DFT results

wolframite-type MgWO4 (P2/c), r2SCAN-optimized structure / LC-ωPBE / theoretical least direct gap 10.47 eV; vs experiment: optical gap = 4.17 eV (at an unstated temperature, by ultraviolet–visible spectroscopy, on a sample made by solid-state reaction)
calcite-type VBO3 (R-3c) / HSE06+D3 / theoretical least direct gap 2.87 eV
rock salt YbS (Fm-3m), structure from HSE06 relaxation / HSE06 with spin-orbit coupling / theoretical least direct gap 0.63 eV
Sn2P2Se6 (P2_1/c), using the r2SCAN-rVV10 relaxed structure / DFT-HSE06 / theoretical least direct gap 1.88 eV; vs experiment: band gap = 1.73 eV (single crystal)
aragonite-type PbCO3 / revPBE+D3 (remark: D3 may have made this false) / theoretical least direct gap 3.33 eV; vs experiment: band gap = 4.4 eV
Na2ZnGe2S6 (Cc), r2SCAN-optimized structure / LC-ωPBE / theoretical least direct gap 8.58 eV; vs experiment: band gap = 3.25 eV
inverse spinel MgIn2S4 (Imma) / DFT-HSE06 / theoretical least direct gap 2.00 eV
Cs2ZnGe3Te8 (P212121) / HSE06+D3 / theoretical least direct gap 1.10 eV; vs experiment: band gap = 1.07 eV (orthorhombic)